Simulation summary

Compound  Space group  Functional  Remark  Total (electronic + ionic) dielectric constant  measured
MgCdSi2As4  I-4  DFT (PBEsol)  doubtful  14.0  -
GaAl₃As₂SbP  #6  DFT (PBEsol)  doubtful  13.0  -
tetragonal magnesium difluoride  -  DFT (PBEsol)  -  5.3  static permittivity = 5.1 (ceramic, hot-pressed)
Mg₃ZnS₄  #65  DFT (PBEsol)  -  22.4  -
B1 barium monotelluride  -  DFT (PBE)  -  13.2  -
Ga₂AlN₃  #8  DFT (PBE)  -  10.1  -
rhombohedral antimony(III) iodide  #148  PBE+D3(BJ)  -  16.1  static permittivity = 9.1 (at 3.75e8 Hz)
Rb₂Sn₂O₃  #166  DFT (PBE)  doubtful  12.5  -
titania (TiO₂)  #180  DFT (PBEsol)  -  8.1  TiO2 (rutile, P42/mnm): static permittivity = 100 (298 K)
Cs₃RbH₄  #221  DFT (PBEsol)  -  11.2  -
magnesium metagermanate ilmenite  -  DFT (PBEsol)  -  10.7  MgGeO3 (Pbca): static permittivity = 6.8 (polycrystal, microwave dielectric measurement)
ZrPI  #156  PBE+D3(BJ)  -  19.7  -
Zn₄Te₃S  #215  DFT (PBEsol)  doubtful  11.4  -
Ga₂AlPAs₂  #119  DFT (PBEsol)  doubtful  13.4  -
Mg₂Cd₂CaZnO₆  #8  DFT (PBEsol)  doubtful  8.6  -
MgZn₂O₃  #156  DFT (r2SCAN)  -  7.7  -